* Al2PCl (space group Pmn21), nanosheet, layer count 2: HSE06@PBE IP 6.40 eV
* chalcopyrite copper indium diselenide, (110) facet, 8.3 Å thick film: PBE+D4 IP 4.98 eV; vs lab value: CuInSe2 (I-42d): ionisation energy 5.65 eV (single crystal, (011) face, photoelectron spectroscopy)
* w-BN (space group P63mc), (11-20) surface, 5.1 Å film: DFT (PBE) IP 6.56 eV
* Mg3Zn2HgO6 (space group C2), (100) facet, 9.8 Å thick film: DFT (PBEsol) IP 5.90 eV
* Ga2AlP2Sb (space group P3m1), (11-20) facet, 4.0 Å thick film: DFT (PBEsol) IP 5.40 eV
* zinc-blende magnesium selenide (space group F-43m), (110) facet, 8.4 Å thick film: DFT (PBEsol) IP 6.32 eV
* cadmium metavanadate (space group C2/m), (010) facet, 7.2 Å thick film: hybrid DFT (HSE06) IP 8.54 eV
* GeSc2SeTe3 (space group Imm2), (010) facet, 8.8 Å thick film: BLYP IP 4.23 eV
* Ge2PBr, nanosheet: DFT (PBEsol) IP 5.38 eV
* Sc2S3 (space group C2/m), (010) surface, 10.9 Å film: r²SCAN+rVV10 IP 5.81 eV
* indium(I) iodide, thin (001)-oriented layer, approx. thickness 12 Å, K instead of the outermost In: DFT (PBEsol) IP 4.37 eV
* MgCd2S2Se (space group P3m1), (11-20) facet, 6.3 Å thick film: HSE06@PBE IP 6.63 eV